Simulation summary

PBE+D3(BJ) gives the As_S defect in S in P3221 (1 in 27) a calculated largest gap near E_F of 0.799 eV and a calculated energy gap between occupied and unoccupied states of 0.665 eV. Experiment gives undoped S (Fddd) a band gap of 2.5 eV.

HSE06@PBE predicts that the Sn_C defect in BC8 C (1 in 32) has a calculated largest gap near E_F of 2.567 eV and a calculated energy gap between occupied and unoccupied states of 2.567 eV. In the lab, C (diamond, Fd-3m) shows a band gap of 5.45 eV (undoped).

optB86b-vdW gives the neutral O_i defect in ordered W0.5Mo0.5O2 in P-6m2 (24-atom cell) a calculated largest gap near E_F of 0.564 eV and a calculated energy gap between occupied and unoccupied states of 0.564 eV.

PBEsol gives Pb3SSeTe in P3m1 a calculated largest gap near E_F of 0.330 eV and a calculated energy gap between occupied and unoccupied states of 0.330 eV.

PBE0@PBE predicts that GeSi2N4 in Pm has a calculated largest gap near E_F of 5.782 eV and a calculated energy gap between occupied and unoccupied states of 5.782 eV.

PBE+D3(BJ) predicts that the Cu_Zn defect in wurtzite ZnSe (under +2% of biaxial strain in the (0001) plane, 16.7% Cu) has a calculated largest gap near E_F of 1.078 eV and a calculated energy gap between occupied and unoccupied states of 0.000 eV. Experiment gives undoped ZnSe (wurtzite, P63mc) a band gap of 2.83 eV (300 K).

SCAN gives a neutral O vacancy (site 2 of 5) in BiSbAs2O10 in P-1 (28-atom cell) a calculated largest gap near E_F of 1.455 eV and a calculated energy gap between occupied and unoccupied states of 0.808 eV.

PBEsol predicts that the In_Ti defect in ordered Hf0.25Zr0.5Ti0.25O2 in I-4 (1 in 4) (remark: doubtful: the moment doesn't fit the electron count, so bands are partly filled on this k-mesh) has a calculated largest gap near E_F of 3.336 eV and a calculated energy gap between occupied and unoccupied states of 0.000 eV.

HSE06+D3(BJ) predicts that the Cd_In defect in ordered In0.5Al0.5N in Pmc21 (under +0.8% of biaxial strain in the (001) plane (on the ordered crystal's own axes), 1 in 8) has a calculated largest gap near E_F of 1.450 eV, a calculated energy gap between occupied and unoccupied states of 0.575 eV, a total spin magnetic moment of the cell of 0.999 μB and a highest spin moment of any atom of 0.283 μB. When In0.5Al0.5N (alloy, wurtzite, P63mc) is measured, the optical gap is 2.56 eV (film, sputtered on sapphire, degenerate n-type 10^20-10^21 cm-3, Burstein-Moss shifted).

HSE06 gives the neutral P_N defect in Al6PN2As3 in P31m (36-atom cell) a calculated largest gap near E_F of 0.836 eV and a calculated energy gap between occupied and unoccupied states of 0.836 eV.

PBE predicts that the Zn_In defect in luzonite-type In0.25Ga0.75N (1 in 4) has a calculated largest gap near E_F of 0.940 eV and a calculated energy gap between occupied and unoccupied states of 0.000 eV. In experiments on In0.25Ga0.75N (alloy, P63mc), the band gap is 2.55 eV (film, 105 nm, 295 K, optical transmission).

AM05 gives the Fe_Ti defect in rhombohedral TiBaO3 (1 in 7) a calculated largest gap near E_F of 1.044 eV and a calculated energy gap between occupied and unoccupied states of 0.000 eV. When TiBaO3 (P4mm) is measured, the band gap is 3.3 eV (n-type).

LDA gives the neutral Hf_Sr defect in SnHfSr2O6 in I4/m (30-atom cell) a calculated largest gap near E_F of 2.883 eV and a calculated energy gap between occupied and unoccupied states of 0.000 eV.

r2SCAN predicts that the neutral Ga_In defect (site 1 of 3) in ordered In0.375Ga0.25Al0.375N in P3m1 (48-atom cell) has a calculated largest gap near E_F of 0.767 eV and a calculated energy gap between occupied and unoccupied states of 0.767 eV.

r2SCANh predicts that ordered Ga0.75Al0.25N in Pmc21 has a calculated largest gap near E_F of 3.419 eV and a calculated energy gap between occupied and unoccupied states of 3.419 eV. In the lab, Ga0.75Al0.25N (alloy, P63mc) shows a band gap of 3.95 eV (film, 106 nm, 300 K, spectroscopic ellipsometry).

PBEsol predicts that the neutral V_Sb defect in Al3AsSb2 in Cm (30-atom cell) has a calculated largest gap near E_F of 0.397 eV and a calculated energy gap between occupied and unoccupied states of 0.000 eV.

r2SCAN gives a neutral Cu interstitial in zinc-blende HfC in F-43m (32-atom cell) a calculated largest gap near E_F of 0.623 eV and a calculated energy gap between occupied and unoccupied states of 0.000 eV.

r2SCAN+rVV10 predicts that ordered InGa0.5Al0.5O3 in P-6m2 has a calculated largest gap near E_F of 2.424 eV and a calculated energy gap between occupied and unoccupied states of 2.424 eV.

HSE06@PBE gives B6P in R-3m a calculated largest gap near E_F of 3.191 eV and a calculated energy gap between occupied and unoccupied states of 3.191 eV. Experiment gives it a band gap of 3.35 eV.

PBE gives In3P2As in P3m1 a calculated largest gap near E_F of 0.238 eV and a calculated energy gap between occupied and unoccupied states of 0.238 eV.

r2SCAN predicts that the N_O defect (2-fold site) in TiO2 in Pnma (12.5% N) has a calculated largest gap near E_F of 0.909 eV and a calculated energy gap between occupied and unoccupied states of 0.540 eV. Measurements on undoped TiO2 (anatase, I41/amd) find a band gap of 3.2 eV (bulk).

PBEsol predicts that an isolated sheet of Bi3SbTe6 has a calculated largest gap near E_F of 0.755 eV and a calculated energy gap between occupied and unoccupied states of 0.755 eV.

HSE06 gives an isolated sheet of Sb2SeTe2 a calculated largest gap near E_F of 1.104 eV and a calculated energy gap between occupied and unoccupied states of 1.104 eV.

HSE06@PBE gives an isolated sheet of Bi2Sb4Te9 a calculated largest gap near E_F of 1.106 eV and a calculated energy gap between occupied and unoccupied states of 1.106 eV.

HSE06 predicts that Fe substituting for Be in NaBeAs in P63/mmc (1 in 8) has a calculated largest gap near E_F of 1.312 eV, a calculated energy gap between occupied and unoccupied states of 1.312 eV, a total spin magnetic moment of the cell of 4 μB and a highest spin moment of any atom of 3.392 μB.

r2SCAN predicts that the Ta_W defect (site 4 of 4) in ordered WS1.25Se0.75 in P3m1 (1 in 12) has a calculated largest gap near E_F of 0.392 eV and a calculated energy gap between occupied and unoccupied states of 0.000 eV.

r2SCAN predicts that the neutral V_Al defect (site 1 of 3) in ordered Ga0.25Al0.75N in P3m1 (32-atom cell) has a calculated largest gap near E_F of 1.915 eV and a calculated energy gap between occupied and unoccupied states of 0.451 eV. In experiments on Ga0.25Al0.75N (alloy, P63mc), the band gap is 5.2 eV (film, doped, 295 K, photoluminescence).

TPSS predicts that ordered Sn0.5Ge0.5S0.25Se0.75 in R3m has a calculated largest gap near E_F of 0.379 eV and a calculated energy gap between occupied and unoccupied states of 0.379 eV.

mBJ predicts that SrSiO3 in Pm-3m has a calculated largest gap near E_F of 4.121 eV and a calculated energy gap between occupied and unoccupied states of 4.121 eV.

AM05 gives the Cl_O defect in LaOH in P4/nmm (1 in 8) (remark: doubtful) a calculated largest gap near E_F of 2.290 eV.

r2SCAN predicts that ZnCr2O4 in I41/amd has a calculated largest gap near E_F of 2.353 eV and a calculated energy gap between occupied and unoccupied states of 2.353 eV.

PBEsol+D3 predicts that the neutral V_O defect in NaOH in Pbcm (24-atom cell) has a calculated largest gap near E_F of 3.997 eV and a calculated energy gap between occupied and unoccupied states of 3.997 eV.